## monoclinic BaSnS2 [Pm]
optB88-vdW results
hole effective mass (harmonic mean over directions): 0.369 m₀

## CsIrSe2 [P63/mmc], on the lattice of CsIrS2
DFT (PBEsol) results
static dielectric constant: 12.5

## monoclinic ordered PbSnSe0.5STe0.5 [Cm]
DFT-LDA results
remark: doubtful: it includes the strain energy of another functional's geometry
E_mix (ref. Pb2Sn2S3Te and Pb2Sn2Se3Te, both Cm): -1.483 meV/atom

## monoclinic ordered SrCd2Al0.5In0.5Si [C2]
DFT-LDA results
remark: doubtful: it includes the strain energy of another functional's geometry
heat of formation: -0.29 eV per atom

## hexagonal K2NaBi [P6_3/mmc], -3% biaxial strain in the (0001) plane, other dimensions held
r2SCANh results
computed energy band gap: 0.75 eV

## Cs3HF2 [P-3m1]
rev-vdW-DF2 results
remark: doubtful
hole effective mass (harmonic mean over directions): 8.299 m₀

## cubic Zn3IrSn8 [Pm-3m]
DFT (r2SCAN) results
density ρ: 7.737 g/cc
average nearest-neighbour interatomic distance: 2.813 angstrom
a: 6.598 angstrom
mean bond length between the Ir site and its 8 nearest neighbours: 2.791 angstrom

## FrNa3I4 [Cmmm]
DFT (PBEsol) results
remark: doubtful
hole effective mass (harmonic mean over directions): 0.903 m₀

## rhombohedral Pb3Nb2O8 [R-3m]
hybrid DFT (HSE06) results
remark: without LO-TO splitting
highest-frequency Γ mode without LO–TO splitting: 894 cm-1

## tetragonal MgLa2Y [P4mm], +1.6% biaxial strain in the (001) plane, other dimensions held
DFT-LDA results
near-Fermi-level density of states (DOS, window half-width ≈ 0.2 eV): 1.237 states/eV per atom
mean magnitude of the group velocity on the Fermi surface: 2.887 10⁵ m/s
E_strained − E_unstrained: 3.157 meV/atom
average in-plane stress (tensile positive): 1.167 GPa

## orthorhombic NbPt [Amm2], +1% uniaxial strain along [001]
r2SCAN+SOC results
near-Fermi-level density of states (DOS, window half-width ≈ 0.2 eV): 0.876 states/eV per atom

## hexagonal HfVCS [P-6m2], on the lattice of HfNbCS
r2SCAN+SOC results
near-Fermi-level density of states (DOS, window half-width ≈ 0.2 eV): 0.495 states/eV per atom

## BaHCl2 [P2/m]
DD-r2SCANH results
computed energy band gap: 8.57 eV

## trigonal HfZrTiS6 [P3m1], +0.75% uniaxial strain along [11-20]
r2SCAN+D3(BJ) results
remark: doubtful
E_strained − E_unstrained: 0.524 meV/atom
σ (uniaxial, tension positive): 1.030 GPa

## monoclinic Hf2ZrS6 [Cm], +2% uniaxial strain along [100], other dimensions held
r2SCAN0 results
computed energy band gap: 2.72 eV

## rhombohedral Mg5ZnO6 [R32], +0.5% biaxial strain in the (0001) plane
PET-OMat-S (machine-learned potential) results
directionally averaged lattice thermal conductivity κL at 300 K: 20.70 W/mK
κL (⊥ c, 300 K): 15.02 W/mK
c-axis κ_lat at 300 K: 32.07 W/mK
average lattice thermal conductivity of the isotopically pure crystal at 300 K: 21.29 W/mK

## tetragonal Fe2B
PBEsol+SOC results
near-Fermi-level density of states (DOS, window half-width ≈ 0.4 eV): 0.823 states/eV per atom
maximum spin magnetic moment on a single atom: 1.891 μ_B
largest magnitude of the atomic orbital moment μL: 0.048 μ_B
experiment: ordered moment = 1.9 μB (tetragonal CuAl2-type, for Fe)

## rhombohedral BaCrF6 [R-3m]
DFT (r2SCAN) results
maximum spin magnetic moment on a single atom: 1.782 μ_B

## ScVO4 [P2/c], -2.4% uniaxial strain along [010]
r2SCAN+D3(BJ)-ATM results
wavenumber of the lowest-lying optical phonon at the Brillouin zone centre (negative if imaginary): 138.4 cm-1
relative permittivity εr (electronic contribution, averaged over directions): 6.113
directionally averaged long-wavelength refractive index: 2.472

## tetragonal Mg2Pd [I4/mcm]
hybrid DFT (HSE06) results
remark: doubtful: it includes the strain energy of another functional's geometry
heat of formation: -0.64 eV per atom

## CsBrCl2 [P63/mmc]
PBEsol+D4 results
single-crystal elastic constant C44: -0.95 GPa

## wurtzite BeO [P6_3mc]
PET-OMAD-S+D3(BJ) (machine-learned potential) results
atomic volume: 6.8 Å3/atom
experiment: volume = 6.90 Å³/atom (diffraction)

## rhombohedral Ag2HfI6 [R-3], on the lattice of Na2HfI6
r2SCAN+D3(BJ) results
remark: without LO-TO splitting
highest-frequency Γ mode without LO–TO splitting: 137 cm-1

## CdInAlSe3Te [P1]
vdW-DF3-opt2 results
heat of formation: -0.60 eV per atom